Calculated properties

compound; symmetry; system; theory; remark; result; measured
ordered ZrIn₀.₈Al₀.₂; P4/mmm, no. 123; (111) facet; r2SCAN meta-GGA; -; surface formation energy 1.43 J m-2; -
rock-salt yttrium nitride; Fm-3m, no. 225; -; r²SCAN, at 300 K with vibrations; -; r2SCAN volume at room temperature including vibrational effects 14.82 Å^3/atom; volume = 14.50 Å³/atom (diffraction)
Ag2In2GeS6; Cc; -; HSE06 hybrid DFT; -; HSE06 minimum same-k energy spacing from the lowest conduction band to the next near the conduction band minimum (up to 5 eV) 0.83 eV; -
Ca6MoO8; Fm-3m; (100) surface; r2SCAN meta-GGA; -; surface formation energy 0.80 J m-2; -
HfZr4C4; C2/m; -; r²SCAN, from the optical spectrum; -; plasma frequency of the conduction electrons 3.42 eV; -
Sc4S3; Cmmm; -; phonons alone in r²SCAN, at 300 K; -; "conduction-electron mean free path at room temperature calculated with r2SCAN plus any correction for spin-orbit interaction 5.1 nm; ρph(300 K) from r2SCAN with any SOC correction 47.91 μΩ cm"; -
Ag₂BaO₄; I4₁/a, no. 88; -; r²SCAN+U; -; volume per atom 15.1 Å^3/atom; -
MgMo₂O₄; Fd-3m, no. 227; (100) facet; r²SCAN+U; -; surface formation energy 1.68 J m-2; -
MgSn; P4/mmm, no. 123; (210) facet; r2SCAN meta-GGA; -; surface formation energy 0.46 J m-2; -
Na₂Pt₄Sb₃; Cmce, no. 64; -; r2SCAN meta-GGA; -; formation energy from the elements -0.47 eV atom⁻¹; -
nickel sulfate (NiSO₄); Cmcm, no. 63; (112) facet; r²SCAN+U; -; surface formation energy 0.65 J m-2; -
Cu₂Se₃SiTeZn; Cm, no. 8; (001) facet; r²SCAN+rVV10; may be polar; surface formation energy 1.03 J m-2; -